Computed values

BaSrHf2O6 (Pmm2) / HSE / calculated smallest direct gap 5.474 eV
ordered MoS0.25Se1.75 (Cm), (100) biaxial strain, ε = +2.4% / GLLB-SC / calculated smallest direct gap 1.407 eV
SnZrN2 (Ima2) / HSE06@PBE / calculated smallest direct gap 2.230 eV
GaAs, (001) biaxial strain, ε = -3% / GGA-PBEsol / calculated smallest direct gap 0.513 eV; vs measured: unstrained GaAs (sphalerite, F-43m): band gap = 1.43 eV (at Γ)
CsAuSe (Cmcm), +3.6% uniaxial strain along [100] / r2SCAN+D3(BJ) / calculated smallest direct gap 2.365 eV
ordered CdSe0.5Te0.5 (P3m1), (11-20) biaxial strain, ε = -1.5% / HSE06@PBE / calculated smallest direct gap 0.975 eV
InGaAl2N4 (Pm), +1.5% uniaxial strain along [100], other dimensions held / HSE06@PBE / calculated smallest direct gap 2.716 eV
β-SnSe (Cmcm), (010) biaxial strain, ε = +1.6% / rev-vdW-DF2 (remark: doubtful) / calculated smallest direct gap 0.571 eV; vs measured: unstrained SnSe (orthorhombic layered Pmcn, Pnma): smallest direct gap = 1.05 eV (300 K, polarised white-light reflection/transmission)